compound, space group, system, experiment, functional, remark, result
α-Zn2BaAs2, -, using the r²SCAN-relaxed structure, "Zn2BaAs2 (tetragonal ThCr2Si2-type (beta), I4/mmm): band gap = 0.23 eV (ceramic, four-probe dc conductivity)", "G₀W₀@r2SCAN, plus r2SCAN's shift by spin-orbit coupling", -, theoretical bandgap 0.88 eV
Heusler Ru2HfSn, Fm-3m, -, -, "MACE-MPA-0 (a learned potential that was trained on PBE), at its own relaxed structure and not DFT's", -, atomic volume 16.4 Å3/atom
cubic CdF2, -, -, "highest zone-centre phonon = 315 cm⁻¹ (300 K, Raman scattering)", PBE, without LO-TO splitting, maximum zone-center phonon frequency (no LO-TO splitting) 285 cm^-1
orthorhombic GeSe, -, -, formation enthalpy = -50.3 kJ/mol (298.15 K), optB86b-vdW, -, formation enthalpy -0.25 eV per atom
Ta2MgBa3O9, P-3m1, -, -, LDA, "of the electrons alone, at long wavelengths", refractive index n 2.16; birefringence 0.0247
matlockite-type SrClF, -, -, "C33 = 76.8 GPa (ultrasonic and Brillouin scattering), C44 = 28.7 GPa (ultrasonic and Brillouin scattering), C66 = 31.5 GPa (ultrasonic and Brillouin scattering)", BLYP, -, single-crystal elastic constant C33 54.9 GPa; single-crystal elastic constant C44 21.6 GPa; single-crystal elastic constant C66 23.0 GPa
GaY, Cmcm, -, volume = 23.79 Å³/atom (diffraction), B3LYP, -, atomic volume 24.7 Å3/atom
rocksalt NaF, Fm-3m, -, bulk modulus = 51.4 GPa (4.2 K), r2SCAN+D3, -, bulk modulus K 58 GPa